Computed values

Calculations on BaPd2 (P6/mmm) with r2SCAN yield a volume of 26.0 Å³ per atom.
Calculations on Fe6GaGe (P4/mmm) with MACE-MPA-0 (machine-learned potential) yield a volume of 12.2 Å³ per atom.
Calculations on Zn2GaAl (C2/m) (-1.2% equibiaxial strain in (001)) with PET-MAD-S 1.6 (machine-learned potential) yield a volume of 15.3 Å³ per atom.
With SevenNet-l3i5 (machine-learned potential), we obtain for Cr5Sn (Cmmm) a volume of 13.1 Å³ per atom.
Measurements on unstrained SnO2 (P42/mnm) find a volume of 11.91 Å³/atom (diffraction). With r2SCAN, we obtain for α-PbO2-type stannic oxide (Pbcn) (uniaxially strained by +1.2% along [001]) a volume of 12.0 Å³ per atom.
With r2SCAN, we obtain for ZnVO3 (C2/c) (NSP calculation) a volume of 10.6 Å³ per atom.
Calculations on ZrAgSn (P-62m) with LDA yield a volume of 19.7 Å³ per atom.
Calculations on Sr4RhAg3 (R-3m) with mBEEF yield a volume of 28.8 Å³ per atom.
Calculations on NaLi2CrO4 (I-42m) (at 7.5 GPa) with PBEsol yield a volume of 9.9 Å³ per atom.
With r2SCAN, we obtain for Ca2CoZnO2S2 (P3m1) a volume of 17.0 Å³ per atom.
Calculations on AuCd2InSe4 (I-42m) with AM05 yield a volume of 28.1 Å³ per atom.
With MEAM (force field), we obtain for Fe3Ni (P2/m) (uniaxially strained by +1% along [100]) a volume of 11.7 Å³ per atom.
With MACE-MPA-0 (machine-learned potential), we obtain for CoRu3Cu4 (P4mm) a volume of 12.7 Å³ per atom.
Calculations on Ti2InGa (P4/mmm) with r2SCAN yield a volume of 17.2 Å³ per atom.
With r2SCAN, we obtain for Y3IrCuNiAl3 (P-62m) a volume of 18.9 Å³ per atom.
Calculations on Ba2OsP2 (I4/mmm) (at 4 GPa) with TM yield a volume of 27.3 Å³ per atom.
With r2SCAN, we obtain for Pd2CuPb (Pmmn) a volume of 16.3 Å³ per atom.
With HSE06, we obtain for V3Co (Pm-3n) (+2% uniaxial strain along [110]) a volume of 12.2 Å³ per atom.
Calculations on V2MoIr9 (P4/mmm) with PBEsol yield a volume of 13.9 Å³ per atom.
Calculations on ScPb2TaO6 (P4/mmm) (at 4 GPa) with PET-MAD-S 1.6 (machine-learned potential) yield a volume of 13.1 Å³ per atom.
Experiment gives AgCrP2S6 (P2/c) a volume of 20.25 Å³/atom (293 K, diffraction). Calculations on AgCrP2S6 (P2/c) with r²SCAN+rVV10 (remark: not the ground state) yield a volume of 20.3 Å³ per atom.
With PET-MAD-S 1.6 (machine-learned potential), we obtain for Tl2SiS3 (C2/m) a volume of 27.2 Å³ per atom.
Experimentally, HgS (F-43m) has a volume of 25.05 Å³/atom (diffraction). With LDA, we obtain for beta-mercuric sulfide a volume of 24.5 Å³ per atom.
Calculations on Y3InN2 (P6_3/mmc) (at 4 GPa) with TM yield a volume of 18.1 Å³ per atom.